DFT results

V6RhSi (space group Pm-3)
functional: PBEsol
heat of formation: -0.41 eV/atom

LiAgPb2I6 (space group R3)
functional: r2SCAN
heat of formation: -0.91 eV/atom

Ba3CaSe4 (space group P4/mmm)
functional: PBEsol
heat of formation: -2.01 eV/atom

Ga5Al2P4As3 (space group R3m)
functional: PBEsol
heat of formation: -0.40 eV/atom

half-Heusler MgCuSb (space group F-43m)
functional: PBEsol
heat of formation: -0.29 eV/atom

Ag2In (space group C2/c)
functional: SevenNet-l3i5 (machine-learned potential)
remark: doubtful: it relaxed to a cell whose proportions differ from the given one's by over 8%
heat of formation: -0.05 eV/atom

Sc2CH2 (space group P-3m1)
functional: HSE06+D3(BJ)
heat of formation: -0.81 eV/atom

Nb3Co2Al3 (space group P-62m)
functional: r2SCAN
heat of formation: -0.28 eV/atom

InAl2Ga2PAs4 (space group Cm)
functional: r2SCAN
heat of formation: -0.52 eV/atom

HfMoSn2S8 (space group C2/m)
functional: mBEEF
remark: doubtful: it includes the strain energy of another functional's geometry
heat of formation: -0.68 eV/atom

Ba2Li (space group I4/mcm)
functional: PBEsol
heat of formation: 0.03 eV/atom

Nb4B2SnAs (space group P-6m2)
functional: r2SCAN
heat of formation: -0.65 eV/atom

Ca4I5Cl3 (space group Cm)
functional: rVV10
heat of formation: -2.21 eV/atom

MoFeCoPb (space group F-43m)
functional: PBEsol
heat of formation: 0.50 eV/atom

famatinite-type In3GaAs4 (space group I-42m)
functional: r2SCAN
heat of formation: -0.40 eV/atom

Hf2TiRh (space group P4/mmm)
functional: r2SCAN
heat of formation: -0.47 eV/atom

YAgS2 (space group C2/m)
functional: PBEsol
heat of formation: -1.38 eV/atom

L12 YAl3 (space group Pm-3m)
functional: vdW-DF-cx
heat of formation: -0.46 eV/atom
experiment: YAl3 (P63/mmc): formation enthalpy -186 kJ/mol (give or take 0.019, at 298 K, by high-temperature Calvet calorimetry)

Ba2Zn4AlGaGe2 (space group Amm2)
functional: AM05
remark: doubtful: it includes the strain energy of another functional's geometry
heat of formation: -0.33 eV/atom

SrNbNiAs2 (space group I-4m2)
functional: r2SCAN+rVV10
heat of formation: -0.79 eV/atom

Zr2MoAu (space group Fm-3m)
functional: HSE06
heat of formation: -0.24 eV/atom

SrZnAsH (space group P3m1)
functional: r2SCAN
heat of formation: -0.85 eV/atom

Co4Si3Ge5 (space group P-43m)
functional: LAK
remark: doubtful: it includes the strain energy of another functional's geometry
heat of formation: 0.08 eV/atom

Mo2Ge3 (space group I4/mmm)
functional: r2SCAN
heat of formation: 0.05 eV/atom

Cd7S2Se2Te3 (space group R3m)
functional: PET-OMat-S (machine-learned potential)
heat of formation: -0.53 eV/atom

TiV2Ru (space group F-43m)
functional: MS1
heat of formation: -0.33 eV/atom

Sr2Al2Si2P3N3 (space group P1)
functional: vdW-DF2
heat of formation: -1.04 eV/atom

zinc fluorotitanate (space group Fm-3m)
functional: PBEsol
heat of formation: -3.02 eV/atom

HfAlC2 (space group P4/mmm)
functional: WC
heat of formation: -0.13 eV/atom

ScInN2 (space group P4/nmm)
functional: SOGGA11
heat of formation: -0.73 eV/atom

HfZrB4 (space group P6/mmm)
functional: HSE06
remark: doubtful: it includes the strain energy of another functional's geometry
heat of formation: -1.12 eV/atom

SnGeSi6 (space group R3m)
functional: LAK
remark: doubtful: it includes the strain energy of another functional's geometry
heat of formation: 0.11 eV/atom